Calculated properties

## Pt4GeSi (space group P4/mmm, #123)
HSE results
lowest Γ-point phonon frequency excluding acoustic modes (imaginary reported as negative): 73.28 cm⁻¹

## VFe (space group P21/m, #11)
r²SCAN results
remark: not the ground state; doubtful
D(E) averaged from about 0.2 eV below to about 0.2 eV above E_F: 0.805 states/eV per atom
average v_F: 2.858 10⁵ m/s
spin polarization near the Fermi level: 45.70 %
largest atomic spin magnetic moment: 2.418 μ_B
experimental value: VFe (Pm-3m): ordered moment 0.91 μB (for Fe, ordered alloy, average Fe moment)

## CuAu-type copper indium disulfide
r²SCAN results
bulk modulus: 74 GPa
experimental value: CuInS2 (I-42d): bulk modulus 75 GPa

## Mg2Cd3SSe4 (space group R3m, #160)
vdW-DF2 results
ΔH_f: -1.0 eV per atom

## In2GaAlP4 (space group I-4, #82)
r²SCAN results
cell volume per atom: 23 Å3/atom

## ScTiNbAu (space group P4mm, #99)
HSE results
cell volume per atom: 18 Å3/atom

## Al3SbAs2 (space group I-4m2, #119)
r²SCAN results
ΔH_f: -0.5 eV per atom

## TaTi2MoP4 (space group Pmm2, #25)
r2SCAN+D3(BJ)-ATM results
D(E) averaged from about 0.2 eV below to about 0.2 eV above E_F: 0.476 states/eV per atom
spin polarization near the Fermi level: -18.98 %
largest atomic spin magnetic moment: 0.328 μ_B

## Cu2Ag (space group Fd-3m, #227)
PET-OMat-S (machine-learned potential) results
aggregate compressional wave velocity V_P: 4.223 km/s
isotropic aggregate V_S: 2.055 km/s
Debye characteristic temperature from elastic data: 285.4 K

## TiRh2Al3 (space group P4/mmm, #123)
vdW-DF-cx results
cell volume per atom: 14 Å3/atom

## Mn2As7P (space group P1)
HSE results
energy relative to the composition-weighted average of MnP4 and MnAs4 in their P-1 forms: 16.32 meV atom⁻¹

## LuTiSn (space group P4/nmm, #129)
r2SCAN+SOC results
cell volume per atom: 23 Å3/atom

## 3R-gallium(II) selenide, +1.6% strain along [11-20], no Poisson relaxation
HSE06+D3 results
mean nearest-neighbour distance: 2.455 Å
shortest Se–X distance (X in the first shell): 2.460 Å
longest Se–X distance (X = first-shell neighbor): 2.471 Å

## MgZrCuAg (space group F-43m, #216)
HISS+SOC results
cell volume per atom: 18 Å3/atom

## Au3Cu (space group I4/mmm, #139)
optB88-vdW results
cell volume per atom: 17 Å3/atom
experimental value: Au3Cu (Pm-3m): volume 17.07 Å³/atom (diffraction)

## Pt6AgSb (space group Fm-3m, #225), at the lattice parameters of Pt6CuSb
HSE results
calculated energy band gap: 0.0 eV

## rutile titania (space group P42/mnm, #136), under +5.4% shear between [110] and [001]
GGA-PBEsol results
remark: without LO-TO splitting
top zone-centre optical mode: 796 cm⁻¹
experimental value: unstrained TiO2 (rutile, P42/mnm): highest zone-centre phonon 826 cm⁻¹ (Raman-active B2g mode)

## TiRhNi2 (space group I4/mmm, #139), at the lattice parameters of TiRhCu2
PBEsol+DMFT results
highest long-lived on-site d-electron moment in the paramagnetic (PM) phase: 0.246 μ_B
largest instantaneous d-shell magnetic moment: 1.592 μ_B
quasiparticle mass renormalization: 1.740

## strontium metasilicate (space group Pm-3m, #221)
rigid-ion Morse (force field) results
lowest Γ-point phonon frequency excluding acoustic modes (imaginary reported as negative): 173.8 cm⁻¹

## NaLuBi2O6 (space group R3, #146)
r²SCAN results
cell length a: 5.719 Å
c: 15.52 Å
volumetric mass density: 8.066 g/cc
mean nearest-neighbour distance: 2.177 Å

## WMo2Se2Te4 (space group P3m1, #156), -2% (0001) biaxial strain
rVV10 results
calculated energy band gap: 0.7 eV

## CaIn2SnO6 (space group R3, #146), -0.75% (10-10) biaxial strain
GGA-PBEsol results
cell volume per atom: 13 Å3/atom

## rutile iridium dioxide, -3.6% biaxial (110) strain at constant perpendicular cell length
optB88-vdW results
D(E) averaged from about 0.2 eV below to about 0.2 eV above E_F: 0.443 states/eV per atom

## TaMnCoAl (space group F-43m, #216), at a pressure of 1.5 GPa
r2SCAN0 results
calculated E_g^dir: 2.568 eV